Compound; Space group; Case; observed; Functional; Remark; Result
alpha-cristobalite germanium dioxide; -; (001)-oriented surface, 5.4 Å slab; bulk GeO2 (rutile, P42/mnm): band gap 4.68 eV (10 K, optical absorption); r²SCAN+D3(BJ); -; calculated smallest direct gap 2.763 eV
tetragonal MnCo3Ni4Al8; I4/mmm, no. 139; -; -; DFT (r2SCAN); doubtful; incompressibility 166 GPa
cubic Laves phase NbCr2; -; vanadium-on-Cr substitution, 1/16 substitution; -; hybrid DFT (HSE06); -; D(E) averaged from about 0.4 eV below to about 0.4 eV above E_F 0.605 states/eV per atom
orthorhombic PbHg4Se5; Imm2, no. 44; -; -; DFT-PBEsol; -; cell volume per atom 30.6 Å^3/atom
monoclinic sulfur trioxide; P2_1/c, no. 14; Nb-on-S substitution, 1/8 substitution; -; HSE06+D3(BJ); doubtful: it includes the strain energy of another functional's geometry; ΔE_sub -2.47 eV
tetragonal CaCo2As2; I4/mmm, no. 139; -; ordered moment 0.37 μB (for Co, 10 K, saturation magnetisation); DFT (LDA); -; "D(E) averaged from about 0.4 eV below to about 0.4 eV above E_F 0.744 states/eV per atom; spin polarization near E_F -4.97 %; highest spin magnetic moment among all atomic sites 0.587 Bohr magnetons"
theta-Al2O3; C2/m; H substituting for O (site 1 of 3), 8.33% H; undoped Al2O3 (θ, C2/m): band gap 7.4 eV; hybrid DFT (HSE06); -; "calculated max. energy gap near E_F 4.596 eV; calculated HOMO-LUMO energy gap ΔE_HL 1.621 eV; total magnetic moment per cell 1 Bohr magnetons; highest spin magnetic moment among all atomic sites 0.090 Bohr magnetons"
monoclinic Ta2VO6; C2/m, no. 12; -; -; DFT-PBEsol; -; highest spin magnetic moment among all atomic sites 2.203 Bohr magnetons
tetragonal KAg2SbSe4; I-42m, no. 121; (100)-oriented surface, 17.5 Å slab; -; DFT-PBEsol; doubtful: the cells may differ in a second way, such as a distortion that only some of them made, so their differences needn't come from the stated change; specific surface energy 0.15 J m⁻²
monoclinic Sc5Fe; C2/m, no. 12; (100)-oriented surface, 20.4 Å slab; -; DFT-PBEsol; -; vacuum work function 3.14 eV
monoclinic NiCu2Sn4; C2/m, no. 12; -; -; PET-OMat-S (machine-learned potential); -; cell volume per atom 19.4 Å^3/atom
tetragonal Sc4TiN4; I4/m, no. 87; (100)-oriented surface, 3.5 Å slab; -; HISS; doubtful; conduction band minimum below the vacuum level 1.95 eV
rock-salt zinc oxide; -; Ca-on-Zn substitution, 3.7% Ca doping; undoped ZnO (phase not stated): band gap 3.37 eV (direct, bulk, approximate); hybrid DFT (HSE06); -; "calculated max. energy gap near E_F 2.783 eV; calculated HOMO-LUMO energy gap ΔE_HL 2.783 eV"
TiPdCuIn; F-43m; -; -; DFT-PBEsol; -; lowest zone-center optical phonon frequency (negative if imaginary) 115.4 cm⁻¹
ZnSe; Pmmn; (010) surface, 12.3 Å film; ZnSe (F-43m): surface energy 0.6 J/m² ((110) face, fracture energy, fracture experiments); PET-OMAD-S (machine-learned potential); -; specific surface energy 0.21 J m⁻²
monoclinic K2PbSn2Se4; C2/m, no. 12; -; -; DFT (r2SCAN); -; heat of formation -0.83 eV/atom
monoclinic Cu2HgIn2S5; Cm, no. 8; (010)-oriented surface, 3.9 Å slab; -; DFT-PBEsol; -; conduction band minimum below the vacuum level 4.14 eV
Ba2CaB2S6; C2/m; P substituting for S (site 1 of 2), 1 in 18; -; SevenNet-l3i5 (machine-learned potential); -; ΔE_sub 1.87 eV
triclinic K4PdP2S8; P-1, no. 2; Te-on-S substitution (site 4 of 4), 1/16 substitution; -; DFT (r2SCAN); -; "a-axis length 6.485 angstrom; lattice parameter b 7.008 angstrom; lattice constant c 9.052 angstrom; average distance from the dopant site to its 2 nearest neighbors 2.531 angstrom; volume change per atom 3.155 %"
Ti2InN; R-3m; -; -; DFT (r2SCAN); -; "D(E) averaged from about 0.2 eV below to about 0.2 eV above E_F 0.597 states/eV per atom; average Fermi velocity 2.637 10⁵ m/s"
Sc4HfTiO10; Cm; neutral O vacancy (site 5 of 10), 48-atom cell; -; DFT (r2SCAN); -; "mean radial displacement of the defect's first coordination shell (positive outward) 0.001 angstrom; largest displacement of a host atom 0.105 angstrom"
tetragonal Sc3Ru2Cu; P4/mmm, no. 123; (110)-oriented surface, 9.1 Å slab; -; DFT-PBEsol; -; vacuum work function 4.04 eV
orthorhombic MgHg4Se3STe; C222_1, no. 20; -; -; DFT (r2SCAN); -; "crystal density 6.952 g/cm^3; mean NN distance 2.620 angstrom; a-axis length 6.199 angstrom; lattice parameter b 30.41 angstrom; lattice constant c 6.200 angstrom; average nearest-neighbor distance around S (CN = 4) 2.535 angstrom"
tetragonal YMn2GeSi; I4mm, no. 107; (100)-oriented surface, 7.7 Å slab; -; DFT (LDA); -; "D(E) averaged from about 0.2 eV below to about 0.2 eV above E_F 0.769 states/eV per atom; spin polarization near E_F -26.32 %; highest spin magnetic moment among all atomic sites 2.484 Bohr magnetons"